Calculated properties

CdZn3O4 (space group R3m) (-2.4% biaxial strain in the (11-20) plane) was studied in r2SCAN, where its mean in-plane normal stress in the tension-positive convention equals -4.164 GPa.
rhombohedral ordered Mg₀.₈Hg₀.₂S₀.₂Te₀.₈ (space group R3m, No. 160) was studied in rVV10, where its hole eff. mass (directional harmonic avg.) equals 0.205 mₑ.
SrCaSi (space group P42/mmc) was studied in HLE17, where its theoretical direct band gap equals 0.662 eV.
monoclinic In₄Al₂NSb₅ (space group Pm, No. 6) was studied in MS-B86bl, where its formation energy from the elements equals 0.1 eV per atom.
Within HSE06, SrCd3C4N8 (space group R-3m) (remark: doubtful: it includes the strain energy of another functional's geometry) is found to have a ΔH_mix relative to CdCN₂ (R-3m) and SrCN₂ (R-3m) of 14.80 meV/atom.
hexagonal TiMo₂GaC₂ (space group P6₃/mmc, No. 194) was studied in r2SCAN, where its electronic density of states near the Fermi level (within about 0.4 eV) equals 0.420 states/eV per atom.
monoclinic SrZnInCdGa (space group C2, No. 5) was studied in LDA, where its theoretical VBM–CBM gap equals 0.0 eV.
triclinic B₆As₃PSb₂ (space group P1, No. 1) was studied in HSE06 (remark: doubtful: it includes the strain energy of another functional's geometry), where its ΔH_mix relative to B₃As₂Sb (Imm2) and B₃P₂Sb (Imm2) equals 3.047 meV/atom.
Within PET-MAD-S 1.6 (machine-learned potential), trigonal B₈As₇P (space group P3m1, No. 156) is found to have a G_Hill of 123.7 GPa, a Hill Young's modulus EH of 284.4 GPa, a maximum phonon frequency at Γ (simulation cell) of 738.6 1/cm, a ΔH_mix relative to BP (P63mc) and BAs (P63mc) of 8.003 meV/atom, a Hill-averaged Poisson ratio of 0.150 and a Vickers hardness (empirical model) of 18.68 GPa.
MoSi (space group P4/nmm) was studied in r2SCAN, where its ρ_calc equals 7.380 g/cm³, its average nearest-neighbor distance equals 2.575 Å, its a equals 3.184 Å, its lattice constant c equals 5.508 Å and its mean bond length between the Si site and its 14 nearest neighbours equals 2.793 Å.
As measured, unstrained BeO (P63mc) has a band gap of 10.6 eV. bromellite (BeO) (biaxial ε∥ = +2%, (10-10) plane) was studied in MN12-SX, where its theoretical VBM–CBM gap equals 9.2 eV.
trigonal NbReSSe₃ (space group P3m1, No. 156) was studied in r²SCAN+rVV10 (remark: doubtful: it includes the strain energy of another functional's geometry), where its formation energy from the elements equals -0.7 eV per atom.
As measured, HfO2 (orthorhombic ferroelectric, Pca21) has a static permittivity of 30 (approximate value, polycrystalline film). Within PBEsol, polar orthorhombic HfO₂ (space group Pca2₁, No. 29) is found to have an ε(0) of 22.
Experiment gives SnSe (alpha-SnSe, GeS type, orthorhombic Pnma) a bulk modulus of 31.1 GPa (synchrotron powder XRD in DAC). rock-salt SnSe (space group Fm-3m) was studied in PBEsol, where its bulk modulus equals 59 GPa.
SrLa2Hg3 (space group P4/mmm) (+1.5% shear strain between [100] and [001]) was studied in PBEsol (remark: without LO-TO splitting), where its top zone-centre optical mode equals 108 1/cm.
orthorhombic IrRuO₄ (space group Cmmm, No. 65) ((1,1) superlattice) was studied in r2SCAN, where its formation energy from the elements equals -1.1 eV per atom.